{"compound": "titanium diselenide (TiSe2)", "system": "titanium-site hafnium (Hf_Ti) in a sheet, sublattice concentration 1/12", "method": "RPBE", "IP [eV]": 5.25}
{"compound": "As2BaGa2", "space_group": "P21/c, #14", "system": "(010) slab, t_film = 5.1 Å", "method": "DFT-PBE", "IP [eV]": 3.41}
{"compound": "GaSe", "space_group": "P-6m2", "system": "sheet, 3 layers", "method": "DFT (LDA)", "IP [eV]": 5.52, "observed": "GaSe (P-6m2): ionisation energy 5.4 eV (ultraviolet photoemission in ultrahigh vacuum)"}
{"compound": "vacancy-ordered double perovskite Rb2SnBr6", "space_group": "Fm-3m", "system": "(111) surface, 18.4 Å film", "method": "PW91", "IP [eV]": 6.24}